formula  symmetry  case  functional  remark  result  experiment
cubic perovskite potassium manganese trifluoride  -  -  PBEsol  -  calculated band-gap energy 2.20 eV  -
C1 Hf1 N1 Zr1  P3m1  -  PBE  -  atomic volume 12.8 Å³/atom  -
nickel antimonide (NiSb)  Fm$\bar{3}$m  -  r²SCAN  doubtful: it includes the strain energy of another functional's geometry  enthalpy of formation 0.05 eV per atom  NiSb (P63/mmc): formation enthalpy = -20 kcal/mol (298 K)
B1 In1 N2  P3m1  -  LDA  -  effective mass of electrons 0.21 m_e  -
Ni1 Pd1 Si4 Ti2  Pm  -  PBEsol  -  density of electronic states g(E) within roughly 0.2 eV on either side of the Fermi level 0.456 states/eV per atom  -
ordered HfS$_{0.5}$Se$_{1.5}$  P$\bar{3}$m1  -  PBE+D3(BJ)  -  calculated min. direct gap 1.188 eV  HfS0.5Se1.5 (alloy, P-3m1): band gap = 1.35 eV (300 K, optical absorption edge)
cubic perovskite KTO  -  -4.5% uniaxial strain along [111], other dimensions held  GW (G₀W₀@PBE)  -  calculated min. direct gap 3.934 eV  unstrained KTaO3 (Pm-3m): smallest direct gap = 4.35 eV (single crystal, spectroscopic ellipsometry)
Al1 Ge2 O6 Ta1  Fm$\bar{3}$m  -  MACE-MPA-0 (machine-learned potential)  without LO-TO splitting  highest Γ-point phonon frequency 863 cm-1  -